Simulation summary

Within optB88-vdW, CuInSn6 [R-3] is found to have a cell volume per atom of 26.8 A^3/atom. MnFe4Pt3 [Pm] (+1% biaxial strain in the (001) plane) was studied in DFT (PBEsol), where its lattice parameter a equals 2.680 angstrom, its unit cell dimension b equals 8.556 angstrom, its unit-cell parameter c equals 4.463 angstrom, its ρ equals 14.01 g/cm3, its average nearest-neighbour interatomic distance equals 2.512 angstrom and its min. Mn–1NN distance equals 2.472 angstrom. GaScN2 [P-3m1] was studied in M05, where its calculated band gap E_g equals 2.31 eV. Within GW (G0W0@r2SCAN), Na2Sb2SeS3 [R-3m] (remark: doubtful: the cell's symmetry or starting geometry may have kept it from a lower structure) is found to have a calculated band gap E_g of 1.55 eV. Hf3In2 [R-3m] (at 2 GPa) was studied in DFT-LDA, where its cell volume per atom equals 20.1 A^3/atom. Within TASK, Cu2CdSnSe4 [Ama2] is found to have a D(E) averaged from about 0.4 eV below to about 0.4 eV above E_F of 0.322 states/eV per atom. Within PET-OMat-S (machine-learned potential), Al2Au2CaSr [P-3m1] is found to have a G_H of 15.55 GPa, a VRH-averaged elastic modulus E of 41.56 GPa, an elastic stiffness c11 of 95.06 GPa, an elastic stiffness c12 of 53.59 GPa, an elastic stiffness c13 of 42.19 GPa and an elastic stiffness c33 of 33.01 GPa. Within HSE06+BSE, Li2CsBr3 [P-4m2] is found to have an index of refraction n at a wavelength of 589 nm accounting for electron-hole attraction of 1.907. Ni3Ru3GeSi5 [P4mm] was studied in PET-OMat-S (machine-learned potential), where its elastic stiffness c44 equals 87.49 GPa and its Voigt-Reuss-Hill Poisson ratio ν_VRH equals 0.348. Within DFT (PBEsol), W5V3 [Im-3m] (+2.4% uniaxial deformation along [111], cell otherwise fixed) is found to have a D(E) averaged from about 0.2 eV below to about 0.2 eV above E_F of 0.570 states/eV per atom and a uniaxial stress (+ tensile, − compressive) of 9.024 GPa. Within rVV10, C5H5BrClN [Pca21] is found to have a cell volume per atom of 12.3 A^3/atom. Measurements on C5H5BrClN (Pca21) find a volume of 12.89 Å³/atom (297 K, diffraction). Al3CuNi2 [P3m1] was studied in r2SCAN+rVV10, where its D(E) averaged from about 0.2 eV below to about 0.2 eV above E_F equals 0.422 states/eV per atom.